[PET-OMat-S (machine-learned potential)] Ni8In3AuZn4 in Immm: bulk modulus K = 135 GPa
[DFT (PBEsol)] ScTi2InC in P4/mmm, neutral vacancy on the C sublattice (V_C), 30 atoms/cell: DOS within ~0.4 eV of E_F = 0.832 states/eV per atom
[DFT (PBEsol)] HfTaVC2 in R3m: enthalpy of formation = -0.62 eV/atom
[HSE06+D3(BJ)] VSnPtS6 in Cm, 2D form, 2-layer slab (remark: doubtful): calculated band gap E_g = 0.23 eV
[DFT (r2SCAN)] VMo3Ge5Si3 in Pm, Sb at the Ge position (Sb_Ge) (site 1 of 5), 1 in every 10 substituted: energy of substitution = 0.38 eV
[DFT (r2SCAN)] Zr5Pb3As in P6_3/mcm, Sn at the As position (Sn_As), 1 in every 4 substituted: cell length a = 8.805 Å, unit-cell parameter c = 6.017 Å, average bond length at the dopant site (8 nearest neighbors) = 2.865 Å, volumetric strain based on volume per atom = 0.807 %
[hybrid DFT (HSE06)] wolframite-type ScNbO4 in P2/c, Ag substituting for Nb, 1 in 4: calculated widest DOS gap near the Fermi level E_F = 2.350 eV, calculated energy of the lowest unoccupied state relative to the highest occupied state = 2.257 eV [measured: undoped ScNbO4 (monoclinic wolframite-type, P2/c): band gap 4.8 eV (powder, UV-vis diffuse reflectance)]
[DFT (r2SCAN)] CdTe in Pbca, (110) surface, 9.0 Å film: calculated band gap E_g = 1.66 eV [measured: bulk CdTe (zinc blende, F-43m): band gap 1.47 eV (298 K)]